First-principles data

DFT (PBEsol) predicts that diamond-cubic germanium in Fd-3m, No. 227 (remark: doubtful) has a density of electronic states g(E) within roughly 0.2 eV on either side of the Fermi level of 0.018 states/eV per atom.

DFT (LDA) gives delta-titanium dihydride in Fm-3m, No. 225 a density of electronic states g(E) within roughly 0.2 eV on either side of the Fermi level of 0.590 states/eV per atom and an average Fermi velocity of 1.919 10⁵ m/s.

LDA (VWN) gives L10 iron platinum a density of electronic states g(E) within roughly 0.2 eV on either side of the Fermi level of 0.686 states/eV per atom, an average Fermi velocity of 4.850 10⁵ m/s, a spin polarisation in the vicinity of the Fermi level of -28.89 % and a highest spin magnetic moment among all atomic sites of 2.806 Bohr magnetons. Experimentally, it has an ordered moment of 2.8 μB (for Fe, by neutron diffraction, on a bulk sample).

DFT (PBE) predicts that the (100) face of MnP-type chromium monophosphide (film thickness 10.6 Å) (remark: doubtful) has a density of electronic states g(E) within roughly 0.2 eV on either side of the Fermi level of 0.972 states/eV per atom.

SCC-DFTB (tight binding) gives the (10-10) face of 4H-elemental silver (film thickness 7.4 Å) a density of electronic states g(E) within roughly 0.2 eV on either side of the Fermi level of 0.336 states/eV per atom.

DFT (r2SCAN) gives the (11-20) face of TiAl (titanium aluminide) in P-6m2, No. 187 (film thickness 8.6 Å) a density of electronic states g(E) within roughly 0.2 eV on either side of the Fermi level of 0.783 states/eV per atom.

DFT (PBEsol) gives the (001) surface of MnS2 in Fd-3m (9.3 Å film) a density of electronic states g(E) within roughly 0.2 eV on either side of the Fermi level of 0.449 states/eV per atom, a spin polarisation in the vicinity of the Fermi level of -5.08 % and a highest spin magnetic moment among all atomic sites of 2.508 Bohr magnetons.

DFT (LDA) gives a 2D slab of Hf<sub>3</sub>TaSe<sub>8</sub> in C2/m, No. 12 (2 layers thick) a density of electronic states g(E) within roughly 0.2 eV on either side of the Fermi level of 0.295 states/eV per atom.

DFT (r2SCAN) gives the (111) face of L12 Fe<sub>3</sub>Pd (film thickness 8.6 Å) a density of electronic states g(E) within roughly 0.2 eV on either side of the Fermi level of 1.115 states/eV per atom, a spin polarisation in the vicinity of the Fermi level of -69.12 % and a highest spin magnetic moment among all atomic sites of 3.148 Bohr magnetons.

rSCAN gives a (111) slab of NiSi<sub>2</sub> (nickel disilicide) (thickness of about 12 Å, with substitution of the outermost Si by Cu) a density of electronic states g(E) within roughly 0.2 eV on either side of the Fermi level of 0.286 states/eV per atom.

DFT (LDA) predicts that the (110) surface of TiTaC2 in P4/mmm (8.8 Å film) has a density of electronic states g(E) within roughly 0.2 eV on either side of the Fermi level of 0.229 states/eV per atom.

DFT (PBEsol) predicts that a (100) film of MnCoF4 (about 10 Å thick ({110} on the underlying tetragonal axes), with Br for the outermost F) has a density of electronic states g(E) within roughly 0.2 eV on either side of the Fermi level of 0.439 states/eV per atom, a spin polarisation in the vicinity of the Fermi level of -44.21 % and a highest spin magnetic moment among all atomic sites of 4.150 Bohr magnetons.

SCAN gives the (111) face of L12 LuGa<sub>3</sub> (film thickness 12.0 Å) a density of electronic states g(E) within roughly 0.2 eV on either side of the Fermi level of 0.345 states/eV per atom.

DFT (r2SCAN) predicts that the (110) surface of TiNbRu2 in P4/mmm (8.6 Å film) (remark: doubtful) has a density of electronic states g(E) within roughly 0.2 eV on either side of the Fermi level of 0.705 states/eV per atom.

DFT (LDA) predicts that the (010) surface of WMo in Cmmm (8.9 Å film) has a density of electronic states g(E) within roughly 0.2 eV on either side of the Fermi level of 0.828 states/eV per atom.

PBE+D3(BJ) predicts that a (001) slab of AuO<sub>2</sub> (gold dioxide) (thickness of about 7 Å, with substitution of the outermost Au by Sb) has a density of electronic states g(E) within roughly 0.2 eV on either side of the Fermi level of 0.261 states/eV per atom.

DFT (PBE) predicts that AgCu<sub>2</sub>Sn in Pmmn, No. 59 has a density of electronic states g(E) within roughly 0.2 eV on either side of the Fermi level of 0.259 states/eV per atom.

DFT (PBEsol) gives the (11-20) face of Sr<sub>2</sub>PtAgAs<sub>2</sub> in P-6m2, No. 187 (film thickness 8.7 Å) a density of electronic states g(E) within roughly 0.2 eV on either side of the Fermi level of 0.586 states/eV per atom.

DFT (r2SCAN) gives a (0001) slab of WSi<sub>2</sub> (tungsten disilicide) (thickness of about 9 Å, with substitution of the outermost Si by Cu) a density of electronic states g(E) within roughly 0.2 eV on either side of the Fermi level of 0.671 states/eV per atom.

DFT (r2SCAN) gives the (001) face of TiMo<sub>2</sub>Si<sub>6</sub> in C222, No. 21 (film thickness 13.0 Å) a density of electronic states g(E) within roughly 0.2 eV on either side of the Fermi level of 0.401 states/eV per atom.

DFT (r2SCAN) gives CrB4 in Pnnm a density of electronic states g(E) within roughly 0.2 eV on either side of the Fermi level of 0.076 states/eV per atom.

RPBE gives the (100) surface of VNbO4 in Imm2 (7.9 Å film) a density of electronic states g(E) within roughly 0.2 eV on either side of the Fermi level of 0.212 states/eV per atom, a spin polarisation in the vicinity of the Fermi level of 99.52 % and a highest spin magnetic moment among all atomic sites of 1.707 Bohr magnetons.

revPBE gives the (001) face of Nb (niobium metal) in Im-3m, No. 229 (film thickness 6.6 Å) a density of electronic states g(E) within roughly 0.2 eV on either side of the Fermi level of 1.791 states/eV per atom.

DFT (PBE) predicts that the (100) face of HfTiGe<sub>2</sub>Si<sub>2</sub> in C2, No. 5 (film thickness 6.5 Å) has a density of electronic states g(E) within roughly 0.2 eV on either side of the Fermi level of 0.585 states/eV per atom.